When α-Bi2O2(SeO3) in Aem2 is calculated with HSE06, corrected for spin-orbit coupling, the theoretical band gap is 3.78 eV.

When cubic perovskite KMnF$_{3}$ is calculated with GGA-PBE, the theoretical band gap is 2.51 eV.

When TlTaS3 in Pnma is calculated with B3LYP, the theoretical band gap is 1.99 eV. Experiment gives TlTaS3 (Pnma) a band gap of 0.78 eV (chain structure of edge-sharing double octahedra, powder, optical measurement).

We ran DD-r2SCANH with spin-orbit coupling on SrHI$_{3}$O$_{9}$ in No. 14 (single point on the r2SCAN geometry) and found that its theoretical band gap is 5.75 eV.

When alpha-SrTa$_{2}$O$_{6}$ is calculated with revTPSS, the theoretical band gap is 3.41 eV. In experiments on it, the band gap is 4.4 eV (orthorhombic).

When potassium niobium oxide (KNb$_{3}$O$_{8}$) in No. 63 is calculated with HSE06+D3, the theoretical band gap is 4.24 eV. Experiment gives KNb3O8 (Cmcm) an optical gap of 3.06 eV (solid-state synthesis, photocatalyst powder).

We ran r²SCAN on CsSbS$_{2}$ in No. 14 and found that its theoretical band gap is 2.14 eV.

When KTP-type TlTiO(PO$_{4}$) is calculated with HSE06, corrected for spin-orbit coupling, the theoretical band gap is 4.08 eV.

We ran revPBE on Sr3Cu2Sc2O5S2 in I4/mmm and found that its theoretical band gap is 1.59 eV. Measurements on it find a band gap of 3.3 eV (polycrystal, 295 K, diffuse reflectance).

When KAg$_{2}$PS$_{4}$ in No. 121 (single point on the r2SCAN geometry) is calculated with G0W0@HSE06, the theoretical band gap is 2.77 eV. In experiments on it, the band gap is 2.92 eV (powder, optical absorption edge).

We ran r2SCAN's gap plus its shift to 300 K, by r2SCAN's harmonic phonons, and in part a learned potential's expansion of a structure that it relaxed and DFT didn't on bowieite (Rh$_{2}$S$_{3}$) (single point on the r2SCAN geometry) and found that its theoretical band gap is 0.34 eV. Experiment gives it a band gap of 0.8 eV (300 K, thermal activation).

We ran PBE0 on LiCuVO4 in Imma and found that its theoretical band gap is 4.26 eV. As measured, it has an optical gap of 2.15 eV (single crystal, along b, ellipsometry on cooling).